DFT-HSE06 run on In₄GaP₄Sb in Imm2, No. 44 finished: formation energy per atom = -0.29 eV per atom
optB88-vdW run on Au₃Pd₂In in P6̄m2, No. 187 finished: average volume per atom = 18.0 Å³ per atom
DFT-HSE06 run on strontium triarsenide in C2/m, No. 12 finished: calculated electronic band gap = 0.83 eV
SCAN run on ScNbP₂ in R3m, No. 160 finished: average volume per atom = 17.2 Å³ per atom
DFT-HSE06 run on Pb₅SeTe₄ in C2/m, No. 12, +3% isotropic strain within the (010) plane finished: calculated direct band gap = 1.089 eV, strain energy per atom = 14.72 meV atom⁻¹, ⟨σ_∥⟩ (tension positive) = 2.241 GPa
GW (G0W0@r²SCAN) run on Ba3HfZr2O9 in P-3m1, +3.38% shear strain between [0001] and [11-20] finished: calculated electronic band gap = 4.79 eV
r²SCAN+D3(BJ) run on TiPtS₂Se₂ in P3̄m1, No. 164 finished: formation energy per atom = -0.98 eV per atom
rVV10 run on TlCu₃S₂ in P3̄m1, No. 164 finished: calculated electronic band gap = 0.69 eV
DFT-HSE06 run on VCoGe in P63/mmc, -1.6% biaxial strain in the (0001) plane finished: strain energy per atom = 8.949 meV atom⁻¹, ⟨σ_∥⟩ (tension positive) = -7.494 GPa
SCAN0 run on Cu₂CdSiSe₄ in Pmn2₁, No. 31, +2.25% [100]/[001] shear strain finished: calculated electronic band gap = 2.44 eV
vdW-DF run on tungsten diphosphide in Immm, No. 71, cell parameters taken from TaP₂ finished: D(E) averaged from about 0.2 eV below to about 0.2 eV above E_F = 0.649 states/eV per atom
HSEsol run on BaAg₂ZnSn in Imm2, No. 44 finished: calculated electronic band gap = 0.00 eV
DFT-PBEsol run on LiCaScF₆ in P6̄, No. 174 (remark: without LO-TO splitting) finished: ω_max(Γ) = 454 cm⁻¹
DFT-r2SCAN run on FeSbS in P2₁/c, No. 14 finished: Voigt–Reuss–Hill shear modulus = 105.1 GPa, Young's modulus (Voigt–Reuss–Hill average) = 248.2 GPa, Poisson's ratio ν_H in the Hill approximation = 0.181, polycrystalline longitudinal elastic wave velocity v_l = 6.181 km/s, polycrystalline transverse sound velocity = 3.857 km/s
DFT-HSE06 run on digallium pentatelluride in I4/m, No. 87 finished: a-axis lattice constant = 8.122 angstrom, c = 6.922 angstrom, density = 5.655 g/cc, average distance from each atom to its closest neighbor = 2.700 angstrom, smallest first-neighbour distance of gallium = 2.648 angstrom, maximum first-shell bond length around gallium = 2.648 angstrom [measured: a = 7.913, c = 6.848 Å (tetragonal), density = 5.85 g/cm³ (tetragonal, single crystal, directly measured density)]
DFT (LDA) run on GaAl₄As₅ in Cm, No. 8 finished: harmonic average of the effective mass of holes over crystal directions = 0.209 m0
HSE03 run on VNiGa in I4mm, No. 107 finished: average volume per atom = 12.4 Å³ per atom
DFT-HSE06 run on RbGdIn₂I₆ in R3, No. 146 finished: calculated electronic band gap = 3.09 eV
DFT-r2SCAN run on epsilon-Ti2N in P42/mnm, +1.5% uniaxial strain along [110], other dimensions held finished: D(E) averaged from about 0.2 eV below to about 0.2 eV above E_F = 0.465 states/eV per atom, strain energy per atom = 3.562 meV atom⁻¹, axial stress under uniaxial loading (tensile positive) = 5.979 GPa
DFT-r2SCAN run on MgCdZnO₃ in R3m, No. 160 finished: CBM effective mass = 0.23 m0
PET-OMat-S+D3(BJ) (machine-learned potential) run on Ga₄Te₃Se in Pm, No. 6, +3% [100]/[010] shear strain finished: strain energy per atom = 2.026 meV atom⁻¹, shear component of the stress tensor = 0.782 GPa
PET-OMat-S (machine-learned potential) run on V4CN in C2/m finished: formation energy per atom = -0.75 eV per atom
MS0 run on BaSrHf₂O₆ in R3, No. 146 finished: CBM effective mass = 0.47 m0
DFT-PBEsol run on Ag₂CdHfSe₂Te₂ in Fmm2, No. 42 finished: average volume per atom = 29.5 Å³ per atom
DFT-HSE06 run on LaPdGa₂Si in I4mm, No. 107 finished: D(E) averaged from about 0.2 eV below to about 0.2 eV above E_F = 0.243 states/eV per atom
DFT-PBEsol run on WRuNi₂ in P4/mmm, No. 123 finished: direction-averaged ρλ = 11.23 10⁻¹⁶ Ω m², product of resistivity and electron mean free path in the ab plane = 10.62 10⁻¹⁶ Ω m², bulk resistivity × MFP, c direction = 12.67 10⁻¹⁶ Ω m², Poisson's ratio ν_H in the Hill approximation = 0.295, polycrystalline longitudinal elastic wave velocity v_l = 5.952 km/s, polycrystalline transverse sound velocity = 3.208 km/s
r²SCAN+SOC run on Ag2ZnPbS4 in I-4 finished: average volume per atom = 23.7 Å³ per atom
PET-MAD-S 1.6 (machine-learned potential) run on Pb2CdSe2Te in P-3m1 finished: lowest optical phonon frequency at Γ (imaginary shown as negative) = 37.61 cm⁻¹
DFT-PBEsol run on InGa2AlN2P2 in Pm finished: maximum zone-centre vibrational frequency of the computational cell = 541.9 cm⁻¹, enthalpy of mixing ΔH_mix from the Amm2 end members Ga₃AlN₂P₂ and In₃AlN₂P₂ = 11.35 meV atom⁻¹
r²SCAN+D3(BJ) run on hexagonal gallium(II) telluride in P6₃/mmc, No. 194, +1.8% [112̄0]/[11̄00] shear strain (remark: without LO-TO splitting) finished: ω_max(Γ) = 288 cm⁻¹ [measured: GaTe (P63/mmc): highest zone-centre phonon = 287.1 cm⁻¹ (film, micro-Raman)]
DFT-r2SCAN run on Na₃TeF in Pm3̄m, No. 221, -0.8% isotropic strain within the (001) plane finished: lowest optical phonon frequency at Γ (imaginary shown as negative) = 114.1 cm⁻¹
DFT-r2SCAN run on Sn2HfGeN4 in Cm, +3% uniaxial strain along [010], other dimensions held finished: ε(0) = 19.8